Calculated properties

γ-O2Te (P2_12_12_1), (010) slab, slab thickness = 10.2 Å / WC / theoretical bandgap: 2.9 eV; vs experiment: bulk O2Te (P41212): optical gap = 3.5 eV
Cu, (110) slab, slab thickness = 3.9 Å / PBE+D3 / theoretical bandgap: 0.0 eV; vs experiment: bulk Cu (Fm-3m): band gap = 0 eV (a metal, no gap)
cubic InN / HSE06+D3(BJ) / theoretical bandgap: 0.5 eV; vs experiment: band gap = 0.61 eV (zincblende, direct)
SnGeTe2 (Pm) / vdW-DF / theoretical bandgap: 0.1 eV
Al2Ga2SSeTe2, 2D sheet / hybrid DFT (HSE06) / theoretical bandgap: 1.9 eV
AsO8PSb2, 2D sheet / HSE06@PBE / theoretical bandgap: 5.0 eV
ScY (P-6m2) / DFT-PBEsol / theoretical bandgap: 0.0 eV
NbS2Se2W, 2D sheet / DFT (r2SCAN) / theoretical bandgap: 0.0 eV
CGeSi2 (R3m), (11-20) slab, slab thickness = 7.0 Å / PW91 / theoretical bandgap: 0.0 eV
LiPSeTe3Zn (P1) / optB86b-vdW (remark: doubtful: the cells may differ in a second way, such as a distortion that only some of them made, so their differences needn't come from the stated change) / theoretical bandgap: 0.6 eV
AsPRu2 (Pmn2_1), (010) slab, slab thickness = 5.6 Å / PW91 / theoretical bandgap: 0.0 eV
SbY (Immm) / DFT-PBE / theoretical bandgap: 0.0 eV
Ag, (001) surface slab, about 10 Å thick, with gold in place of the outermost silver / DFT (LDA) / theoretical bandgap: 0.0 eV
CoIrSi2Y (I-4m2) / DFT-PBE / theoretical bandgap: 0.0 eV
AgHfRbTe3 (P2_1/m), (010) slab, slab thickness = 12.5 Å / hybrid DFT (HSE06) / theoretical bandgap: 1.6 eV
K2HgO2 (I4/mmm) / HSE06@PBE / theoretical bandgap: 3.6 eV
Mg2AsCl (R3m) / DFT (LDA) / theoretical bandgap: 0.0 eV
CdMgS4Zn2 (R3m), (11-20) slab, slab thickness = 9.8 Å / hybrid DFT (HSE06) / theoretical bandgap: 3.4 eV
M'-O4TaY (P2/c), (010) slab, slab thickness = 11.1 Å / HSE06@PBE / theoretical bandgap: 6.0 eV; vs experiment: O4TaY (P2/c): optical gap = 5.1 eV (at an unstated temperature, from absorption and luminescence, on a powder)
In2N3Sc (Cmc2_1) / DFT-PBE / theoretical bandgap: 1.0 eV
Al2AsP (R3m), (11-20) slab, slab thickness = 5.9 Å / DFT (r2SCAN) / theoretical bandgap: 0.5 eV
Mo2S3Se (Cm), 2D sheet, 2-layer slab / SCAN / theoretical bandgap: 1.1 eV; vs experiment: Mo2S3Se (alloy, P63/mmc): optical gap = 1.79 eV (1 layer, photoluminescence)
In2SeS (P3m1) / GLLB-SC / theoretical bandgap: 1.2 eV
β-NaFeO2-type MgN2Si, (100) slab, slab thickness = 10.6 Å / PBE0@PBE / theoretical bandgap: 4.2 eV; vs experiment: bulk MgN2Si (wurtzite-type superstructure, orthorhombic, Pna21): band gap = 5.6 eV (powder, X-ray absorption and emission spectroscopy)
CaGaGeH (P3m1) / DFT-PBE / theoretical bandgap: 0.5 eV
In2AlAs3 (P3m1) / hybrid DFT (HSE06) / theoretical bandgap: 0.8 eV
Ga2SeTe (P3m1), 2D sheet, 3-layer slab / HSE06@PBE / theoretical bandgap: 1.3 eV; vs experiment: GaTe0.5Se0.5 (alloy, monoclinic, C2/m): band gap = 1.8 eV (nanostructure, photoluminescence)
N4SiSnZn2 (Pc) / HSE06@PBE / theoretical bandgap: 2.7 eV
Al2LaO6Y (P4/mmm) / DFT (LDA) / theoretical bandgap: 3.0 eV
AsLiMn (P4/nmm), (100) slab, slab thickness = 7.6 Å / DFT (r2SCAN) (remark: not the ground state) / theoretical bandgap: 0.0 eV
perovskite BaZrS3 (Pnma), (001) surface, 6.9 Å film / HSE06@PBE / theoretical bandgap: 2.8 eV; vs experiment: bulk BaZrS3 (Pnma): band gap = 1.92 eV (single crystal, 295 K, band-to-band photoluminescence)
AsGaNiPd (Pmn2_1), (100) slab, slab thickness = 7.0 Å / DFT-PBEsol / theoretical bandgap: 0.0 eV